Computed values

MoSTe, sheet; Stillinger-Weber (force field); lowest optical phonon at the zone centre (negative if imaginary) 157.4 cm⁻¹
Si2CGe (space group R3m), -3% uniaxial strain along [0001]; r²SCAN+rVV10; density of states at the Fermi level 0.146 states/eV per atom; energy relative to the unstrained cell 11.30 meV/atom; uniaxial stress, positive in tension -8.330 GPa
monoclinic ordered Si0.5Ge2.5N4 (space group Pm), +1.5% axial strain along [001] at fixed cross-section; WC; calculated band gap 2.3 eV
orthorhombic AgSe (space group Pnma), using the AgTe cell parameters; PBE; calculated band gap 0.6 eV
orthorhombic Pb3WO5BrCl (space group Cmcm), -1% biaxial strain parallel to (010); PET-OMat-S (machine-learned potential); energy relative to the unstrained cell 1.121 meV/atom; mean in-plane stress, positive in tension -0.912 GPa
zinc-blende boron nitride, +3% uniaxial deformation along [111]; HSE06; calculated smallest direct gap 9.602 eV [observed: BN (hexagonal (h-BN), P63/mmc): smallest direct gap = 6.45 eV (film, doped, 300 K, photocurrent excitation spectroscopy)]
tetragonal SrPCl (space group I4mm); PBEsol; formation energy -0.9 eV per atom
HgSbS2 (space group R-3m); rVV10 (remark: doubtful: it includes the strain energy of another functional's geometry); formation energy -0.2 eV per atom
hexagonal ScTaInC (space group P6_3mc), -0.8% biaxial strain parallel to (0001); PBEsol; density of states within about 0.2 eV of the Fermi level 0.288 states/eV per atom; energy relative to the unstrained cell 2.408 meV/atom; mean in-plane stress, positive in tension -2.724 GPa
rhombohedral ScGa2AlO6 (space group R3), -1.5% biaxial strain parallel to (0001); PBE; mean electron effective mass 0.39 electron masses
tetragonal ordered In0.5Ga0.5Se (space group P4/ncc); rev-vdW-DF2; formation energy -0.5 eV per atom
Hf4ZrCN4 (space group R3m); LDA; density of states within about 0.2 eV of the Fermi level 0.313 states/eV per atom
hexagonal SiPb (space group P6_3mc), 2 GPa; PBEsol; density of states within about 0.2 eV of the Fermi level 0.076 states/eV per atom
ScVSi2 (space group Pmma); PBEsol; density of states within about 0.2 eV of the Fermi level 0.887 states/eV per atom
orthorhombic Hf3NbO8 (space group Amm2), -3% axial strain along [010] at fixed cross-section; PBEsol; uniaxial stress, positive in tension -12.79 GPa
tetragonal LaPdNiGe2 (space group P4/nmm); PBE; formation energy -0.8 eV per atom
W3SnS3Se5 (space group P3m1); LDA; calculated band gap 0.0 eV
tetragonal PbSnS2 (space group P4mm); HSE06@PBE; calculated smallest direct gap 0.994 eV
rhombohedral zinc silicon nitride (space group R3m); PBE+D3(BJ); calculated smallest direct gap 0.694 eV
monoclinic BiSbSeTe2 (space group C2/m), 67% unlike-species pairs, C2/m ordering; LAK (remark: doubtful: it includes the strain energy of another functional's geometry); formation energy -0.1 eV per atom
rock-salt CaTe (space group Fm-3m); PBEsol (remark: without LO-TO splitting); highest zone-center phonon frequency 162 cm⁻¹
PtPdNi2 (space group I4/mmm), on the lattice of CoPdNi2; PBE; density of states within about 0.2 eV of the Fermi level 1.420 states/eV per atom; mean Fermi velocity 2.848 10⁵ m/s; spin polarisation near the Fermi level -57.62 %; largest spin moment on one atom 0.688 μB; Drude plasma energy (mean over directions) 6.500 eV; Drude plasma energy (in the basal plane) 6.819 eV
monoclinic W3Ge2Si4 (space group C2/m); PBEsol; shortest distance from Si to its first shell of neighbours 2.582 Å; longest distance from Si to its first shell of neighbours 2.686 Å
orthorhombic Ag3Cu3Sn2 (space group Pmm2); PBEsol; lattice constant a 4.476 Å; lattice constant b 5.794 Å; lattice constant c 4.978 Å; density 9.668 g/cm³; mean distance to the nearest neighbour 2.749 Å